Computed values

LiAlO2 [I41/amd], (110) surface, 8.2 Å film; DFT-LDA; calculated E_g (direct): 3.800 eV
tetragonal ZnMgO2 (100) [P4/nmm, #129], thickness t = 9.0 Å; PBEsol+U; calculated E_g (direct): 1.337 eV; vs expt.: ZnMgO2 (alloy, P63mc): band gap = 4.5 eV (film)
monoclinic PtS2Cl2 [C2/m, #12]; evGW0@r2SCAN; calculated E_g (direct): 1.831 eV
PtAgO2 [C2/m], (110) surface, 8.8 Å film; HSE06 hybrid DFT; calculated E_g (direct): 0.583 eV
orthorhombic PtCaH4 (100) [Immm, #71], thickness t = 3.9 Å; DFT (PBEsol); calculated E_g (direct): 2.547 eV
Cs5F4Cl [C2/m]; HISS; calculated E_g (direct): 7.136 eV
orthorhombic BiNbO4 (bismuth orthoniobate) [Cmc2_1, #36]; HSE06 hybrid DFT; calculated E_g (direct): 3.988 eV; vs expt.: BiNbO4 (P-1): optical gap = 3.36 eV (at an unstated temperature, by diffuse reflectance, on a polycrystal)
tetragonal AcOBr (actinium oxybromide) [P4/nmm, #129], (100) slab, thickness t = 8.5 Å; HSE06 hybrid DFT; calculated E_g (direct): 4.958 eV